Zr3IrRhNiAl3 (P-6) by PET-OMat-S (machine-learned potential) -> minimum optical phonon frequency ω_min at the Γ point (imaginary modes negative) 114.4 cm^-1
KNaTiWN₄ (I4̄, No. 82) by MACE-MPA-0 (machine-learned potential) -> atomic volume 16.8 Å³/atom
Cd₂Pb₂STe₃ (P3m1, No. 156) by DFT-PBEsol -> atomic volume 36.8 Å³/atom
Zr₂Ni₂AlSb (I4̄2d, No. 122) by PET-OMat-S (machine-learned potential) -> minimum optical phonon frequency ω_min at the Γ point (imaginary modes negative) 98.09 cm^-1
TaRhZn₂ (P4mm, No. 99) by DFT (LDA) -> density of states within about 0.2 eV of the Fermi energy 0.375 states/eV per atom, Fermi velocity averaged over the Fermi surface 3.051 10⁵ m/s
L12 PtPd3 (Pm-3m), -2% biaxial strain in the (001) plane by DFT (LDA) (remark: doubtful) -> Fermi velocity averaged over the Fermi surface 2.573 10⁵ m/s
Ag₂SeI₄ (I4/m, No. 87), on the lattice of Ag2TeI4 by r²SCANh -> calculated minimum direct band gap 2.215 eV
YNi₃Cu₂ (P6/mmm, No. 191), +1.5% biaxial strain in the (0001) plane by DFT (LDA) -> calculated Eg 0.00 eV
LaCdSi (I4₁md, No. 109), on the lattice of LaAgSi by DFT (r2SCAN) (remark: without LO-TO splitting) -> highest-frequency Γ mode without LO–TO splitting 332 cm^-1
CdHfN2 (R-3m), on the lattice of MgHfN2 by M06 -> calculated minimum direct band gap 4.474 eV
CoCu2In2 (P3m1), at 4 GPa by DFT-PBEsol -> volume change -3.218 %
Mo₂O₃ (molybdenum(III) oxide) (R3̄c, No. 167), +1.5% uniaxial strain along [11-20] by PBEsol+DMFT -> maximum long-time d-shell magnetic moment in the paramagnetic phase 0.063 Bohr magnetons, maximum short-time (τ = 0) d-shell moment 1.628 Bohr magnetons, effective mass enhancement 1.145
WC-type molybdenum monocarbide by DFT-PBEsol -> atomic volume 10.2 Å³/atom
HfFeCoGa (F4̄3m, No. 216) by DFT (r2SCAN) -> cell parameter a 5.958 angstrom, ρ 11.40 g/cm³, nearest-neighbor distance averaged over all atoms 2.580 angstrom
Ga₂NSb (Pmc2₁, No. 26), -1.2% uniaxial strain along [100] by PET-OMat-S (machine-learned potential) -> minimum optical phonon frequency ω_min at the Γ point (imaginary modes negative) 54.05 cm^-1
Pt₂NiAl₃ (R3m, No. 160), -0.5% biaxial strain in the (11-20) plane by SevenNet-l3i5 (machine-learned potential) (remark: without LO-TO splitting) -> highest-frequency Γ mode without LO–TO splitting 297 cm^-1
ordered Ge₀.₁₂₅Si₀.₈₇₅ (Cm, No. 8), -1.6% biaxial strain in the (001) plane by DFT-PBEsol -> calculated minimum direct band gap 0.852 eV
In2AlBN4 (Amm2) by DFT (r2SCAN) (remark: without LO-TO splitting) -> highest-frequency Γ mode without LO–TO splitting 785 cm^-1
TaP (tantalum phosphide) (I4₁md, No. 109), +0.8% biaxial strain in the (001) plane by hybrid DFT (HSE06) -> strain energy per atom 2.582 meV per atom, mean in-plane stress (negative in compression) 3.354 GPa
AgTaCl₆ (R3̄, No. 148), -0.75% biaxial strain in the (0001) plane by hybrid DFT (HSE06) -> atomic volume 26.6 Å³/atom
CsZnBiF₆ (P312, No. 149) by hybrid DFT (HSE06) -> calculated minimum direct band gap 6.169 eV, isotropic shear modulus μ (Hill approximation) 7.56 GPa, polycrystalline Young's modulus (Hill) 20.64 GPa, C11 49.95 GPa, C12 37.87 GPa, C13 14.56 GPa
K₂TeBr₆ (potassium hexabromotellurate) (I4/m, No. 87) by hybrid DFT (HSE06) -> calculated Eg 2.90 eV; vs experiment: K2TeBr6 (P21/c): optical gap = 2.17 eV (optical)
Ti₂PtNiGe₂ (R3m, No. 160), +2% uniaxial strain along [0001] by SevenNet-l3i5 (machine-learned potential) -> atomic volume 16.5 Å³/atom
ordered HgS₀.₇₅Se₀.₂₅ (I4/mmm, No. 139), on the lattice of Cd4S3Se by DFT (r2SCAN) -> calculated Eg 0.00 eV
MgNiO₂ (P4/mmm, No. 123) by SOGGA -> density of states within about 0.2 eV of the Fermi energy 0.417 states/eV per atom, Fermi velocity averaged over the Fermi surface 4.480 10⁵ m/s, highest spin moment of any atom 0.055 Bohr magnetons
KNaTl2O2 (Cm) by DD-RSH-CAM -> calculated minimum direct band gap 2.849 eV
TaVSi4 (Cm) by PET-MAD-S 1.6 (machine-learned potential) -> formation enthalpy -0.07 eV per atom
ordered Sn₀.₁₂₅Si₀.₃₇₅Ge₀.₅ (P3m1, No. 156), at 1.5 GPa by MS-PBEl -> atomic volume 22.8 Å³/atom
TaCrIr₁₀ (C2/m, No. 12) by AM05+SOC -> net spin moment 0.07 μ_B/atom
PO₂ (Im3̄, No. 204) by HSE06+D3(BJ) -> calculated minimum direct band gap 5.002 eV
BeZn₂S₃ (P3m1, No. 156), at 1 GPa by TM -> atomic volume 17.4 Å³/atom
ZrTaIrSi₂ (F222, No. 22) by DFT-PBEsol -> density of states within about 0.4 eV of the Fermi energy 0.852 states/eV per atom, highest Γ-point phonon frequency of the simulation cell 545.7 cm^-1